Zr4CN2 (I4/mmm, No. 139) / optB86b-vdW / near-Fermi-level density of states (DOS, window half-width ≈ 0.2 eV) 0.524 states/eV per atom
LiFePb2O6 (R3) / PBEsol+DMFT / calculated E_gap 0.00 eV
Mo2SSe2Te (Pm, No. 6) / SevenNet-l3i5+D3(BJ) (machine-learned potential) (remark: without LO-TO splitting) / ω_max(Γ) 372 cm-1
A-type Ac2O3, at 8 GPa / TM / mean atomic volume 16.8 Å3/atom [measured: Ac2O3 (P-3m1) at ambient pressure: volume 18.16 Å³/atom (diffraction)]
Ag2HgI4 (I-42m, No. 121) / r2SCAN / calculated E_gap 1.52 eV [measured: Ag2HgI4 (I-4): band gap 2.45 eV (nanostructure, diffuse reflectance)]
SrCu2Te2 (I4/mmm) / PET-MAD-S 1.6+D3(BJ) (machine-learned potential) (remark: doubtful: the cell is unstable against strain in DFT) / elastic constant C44 5.38 GPa / Poisson's ratio (Voigt–Reuss–Hill average) 0.375
ScPdCoGa (F-43m) / PBEsol+SOC (remark: not the ground state) / net magnetization 0.22 Bohr magnetons per atom
PtPd5Ta4 (Cmmm, No. 65) / HSE06 (remark: without LO-TO splitting) / ω_max(Γ) 205 cm-1
In2GaAlSb3P (Cm) / PBEsol / E_form -0.12 eV atom⁻¹
KTlSeS (Ima2), +2.25% uniaxial strain along [010], other dimensions held / MS-PBEl / strain-induced change in total energy 1.094 meV/atom / uniaxial normal stress (compression negative) 0.573 GPa
Sn3RhLa (I4mm, No. 107) / PET-OMAD-S (machine-learned potential) (remark: without LO-TO splitting) / ω_max(Γ) 235 cm-1
AlInNbHf (P4mm, No. 99) / PBEsol / elastic constant C13 86.12 GPa / elastic constant C33 197.8 GPa / elastic constant C44 89.33 GPa / ħω_p (directional average) 4.144 eV / ωp (basal plane) 4.340 eV / direction-averaged ρλ 15.98 10⁻¹⁶ Ω m²
GaY2Lu2N5 (R-3m, No. 166) / r2SCAN+D3(BJ) / lowest zone-center optical phonon frequency (negative if imaginary) 59.81 cm-1 / mean high-frequency relative permittivity 9.038 / long-wavelength index of refraction (isotropic average) 3.006
Cu4HfTe4 (I-42m) / HSE06 / calculated minimum direct band gap 2.302 eV
SnPdTi (P63/mmc, No. 194) / HSE06 / mean atomic volume 17.3 Å3/atom
Mo3SSe4Te (Cm, No. 8), biaxially strained by -1.2% in the (100) plane / rVV10 / lowest zone-center optical phonon frequency (negative if imaginary) 81.14 cm-1